Calculated properties

- Sc2MgGa2 in P4/mbm: r²SCAN elongation ratio of the Wulff shape 1, flatness of the minimum-surface-energy crystal shape 1.02, fractional area of the dominant set of symmetry-equivalent faces on the Wulff polyhedron 48 %, average surface energy of the equilibrium crystal shape 1.306 J m-2, ΔEf (5 nm particle) -0.366 eV atom⁻¹, sphericity of the equilibrium crystal shape 0.95
- YIn3Se6 (yttrium indium selenide) in R3: r²SCAN formation energy -1.00 eV atom⁻¹
- Sc5TaN6 (scandium tantalum nitride) in C2/m, S interstitial (S_i): r²SCAN (remark: with one N atom pushed out of its site) interstitial sulfur binding energy -6.36 eV, relaxation volume of one S interstitial 22.0 Å3
- PaAu2 in P6/mmm, (10-12) surface: r2SCAN+rVV10 work function Φ 3.76 eV
- S3SbSc in P21/m: DD-r2SCANH with spin-orbit coupling excess of the smallest direct bandgap over the fundamental bandgap at the DD-r2SCANH level 0.36 eV
- CdAsP in Pna21: r2SCANh calculated smallest direct gap 2.00 eV, calculated band gap with SOC 1.89 eV, mass density 4.80 g/cc, E_hull (compound itself excluded from the hull) 25 meV atom⁻¹
- ZnZr6N4 (zinc zirconium nitride) in Cmcm, H interstitial (H_i): r²SCAN interstitial hydrogen binding energy 0.65 eV, relaxation volume of one H interstitial 1.1 Å3, total magnetic moment of the cell with one extra H atom relative to the pristine cell 0.00 μB
- rosiaite-type manganese antimonate: HSE06 calculated smallest direct gap 2.83 eV, calculated band gap with SOC 2.84 eV; vs expt.: MnSb2O6 (P321): band gap 1.78 eV (nanostructure, photoacoustic spectroscopy)